First-principles data

crystal & space group & method & remark & result & experiment \\
\hline
YW4B & C2/m & DFT (r2SCAN) & the magnetic order is undecided & largest atomic moment 0.09 μB; magnetisation 0.00 T; size of the spin polarisation at Fermi level 0.00 %; lead of parallel spins over the best other order 2 meV per magnetic atom & - \\
WMoO5 & Pc & r2SCAN+rVV10 & the magnetic order is undecided & largest atomic moment 0.23 μB; magnetisation 0.01 T; size of the spin polarisation at Fermi level 17 %; lead of parallel spins over the best other order -3 meV per magnetic atom & - \\
NiTi2V2N3 (nickel titanium vanadium nitride) & #63 & DFT (r2SCAN) & - & largest atomic moment 0.63 μB; magnetisation 0.00 T; size of the spin polarisation at Fermi level 0.00 %; lead of parallel spins over the best other order -7 meV per magnetic atom & - \\
Fe-Ni-Pt compound Fe4Ni2Pt & #139 & DFT (r2SCAN) & the magnetic order is undecided & largest atomic moment 3.11 μB; magnetisation 1.88 T; size of the spin polarisation at Fermi level 62 %; lead of parallel spins over the best other order 2 meV per magnetic atom & - \\
NiPd2O3 (nickel palladium oxide) & #8 & r2SCAN+U & - & largest atomic moment 1.69 μB; magnetisation 0.01 T; size of the spin polarisation at Fermi level 16 %; lead of parallel spins over the best other order -88 meV per magnetic atom & - \\
Bi2RuO5(O2) & #2 & r2SCAN+rVV10 & - & largest atomic moment 0.57 μB; magnetisation 0.08 T; size of the spin polarisation at Fermi level 79 % & - \\
Cu3HfO5 (copper hafnium oxide) & #4 & DFT (r2SCAN) & - & largest atomic moment 0.61 μB; magnetisation 0.00 T; lead of parallel spins over the best other order -54 meV per magnetic atom & - \\
YMgFe2 & P4mm & DFT (r2SCAN) & the magnetic order is undecided & largest atomic moment 2.97 μB; magnetisation 0.77 T; size of the spin polarisation at Fermi level 63 %; lead of parallel spins over the best other order 0.0 meV per magnetic atom & - \\
Co3AsP & #1 & r2SCAN+rVV10 & - & largest atomic moment 1.29 μB; magnetisation 0.00 T; size of the spin polarisation at Fermi level 0.00 % & - \\
Ru2WO7 (ruthenium tungsten oxide) & #14 & r2SCAN+rVV10 & - & largest atomic moment 0.87 μB & - \\
SrBiMn2ScO3 & I4mm & DFT (r2SCAN) & - & largest atomic moment 3.99 μB; magnetisation 0.00 T; lead of parallel spins over the best other order -150 meV per magnetic atom & - \\
Co-Ga compound CoGa2 & #123 & DFT (r2SCAN) & - & largest atomic moment 0.07 μB; magnetisation 0.02 T; size of the spin polarisation at Fermi level 4 % & - \\
Y-Mn-Co compound YMn3Co2 & #65 & DFT (r2SCAN) & - & largest atomic moment 3.72 μB; magnetisation 0.57 T; size of the spin polarisation at Fermi level 36 %; lead of parallel spins over the best other order -26 meV per magnetic atom & - \\
Ta2VO7 (tantalum vanadium oxide) & #5 & r2SCAN+U+rVV10 & the magnetic order is undecided & largest atomic moment 0.77 μB; magnetisation 0.09 T; lead of parallel spins over the best other order 0.0 meV per magnetic atom & - \\
Fe2SeS2 & #166 & r2SCAN+rVV10 & - & largest atomic moment 3.39 μB; magnetisation 0.00 T; lead of parallel spins over the best other order -381 meV per magnetic atom & - \\
Fe5Si2S & #129 & DFT (r2SCAN) & - & largest atomic moment 2.93 μB; magnetisation 0.00 T; size of the spin polarisation at Fermi level 0.00 %; lead of parallel spins over the best other order -28 meV per magnetic atom & - \\
V-Cu-Bi compound VCu2Bi & #25 & r2SCAN+rVV10 & the magnetic order is undecided & largest atomic moment 1.86 μB; magnetisation 0.00 T; size of the spin polarisation at Fermi level 1 % & - \\
Cs4Li2Cu5GaF24 & #10 & r2SCAN+U & the magnetic order is undecided & largest atomic moment 1.21 μB; magnetisation 0.04 T; lead of parallel spins over the best other order -64 meV per magnetic atom & - \\
LaAu2O (lanthanum gold oxide) & #129 & DFT (r2SCAN) & the magnetic order is undecided & largest atomic moment 0.06 μB; magnetisation 0.05 T; size of the spin polarisation at Fermi level 15 % & - \\
CuGaO3 (copper gallium oxide) & #148 & DFT (r2SCAN) & - & largest atomic moment 1.01 μB; magnetisation 0.00 T; lead of parallel spins over the best other order -9 meV per magnetic atom & - \\
Zn3NiS5 (zinc nickel sulfide) & #187 & r2SCAN+rVV10 & - & largest atomic moment 0.33 μB; magnetisation 0.00 T; size of the spin polarisation at Fermi level 0.00 %; lead of parallel spins over the best other order -4 meV per magnetic atom & - \\
InMoO6 (indium molybdenum oxide) & #2 & r2SCAN+rVV10 & the magnetic order is undecided & largest atomic moment 0.57 μB; magnetisation 0.05 T; lead of parallel spins over the best other order 0.0 meV per magnetic atom & - \\
BaNi3Se4 & Pc & DFT (r2SCAN) & - & largest atomic moment 1.14 μB & - \\
yttrium orthocobaltite & #9 & DFT (r2SCAN) & the magnetic order is undecided & largest atomic moment 1.69 μB; magnetisation 0.00 T; lead of parallel spins over the best other order -228 meV per magnetic atom & - \\
nickel tungsten oxide & #7 & r2SCAN+U+rVV10 & - & largest atomic moment 1.70 μB; magnetisation 0.00 T; lead of parallel spins over the best other order -2.3 meV per magnetic atom & NiWO4 (P2/c): ordered moment 2.25 μB (for Ni, by neutron diffraction, on a single crystal) \\
CaRuO4 (calcium ruthenium oxide) & #2 & DFT (r2SCAN) & - & largest atomic moment 0.80 μB; magnetisation 0.00 T; lead of parallel spins over the best other order -17 meV per magnetic atom & - \\
Fe7As16 (iron arsenide) & #12 & DFT (r2SCAN) & - & largest atomic moment 0.93 μB; magnetisation 0.00 T; size of the spin polarisation at Fermi level 0.00 % & - \\
Cr-Ni-Pd compound Cr3Ni3Pd & #38 & DFT (r2SCAN) & - & largest atomic moment 2.85 μB; magnetisation 0.00 T; size of the spin polarisation at Fermi level 0.00 % & - \\
Ba3Mn4Zn4As4Te5 & #115 & DFT (r2SCAN) & - & largest atomic moment 3.98 μB; magnetisation 0.00 T; lead of parallel spins over the best other order -422 meV per magnetic atom & - \\
LaFeSnO5 (lanthanum iron tin oxide) & #19 & r2SCAN+U+rVV10 & - & largest atomic moment 3.96 μB; magnetisation 0.00 T; lead of parallel spins over the best other order -89 meV per magnetic atom & - \\
Sr2CaY2Fe2Nb2As2N6S & #139 & DFT (r2SCAN) & - & largest atomic moment 2.84 μB; magnetisation 0.00 T; lead of parallel spins over the best other order -330 meV per magnetic atom & - \\
La-V-Mn compound LaVMn2 & #129 & DFT (r2SCAN) & the magnetic order is undecided & largest atomic moment 3.55 μB; magnetisation 0.16 T; size of the spin polarisation at Fermi level 10 % & - \\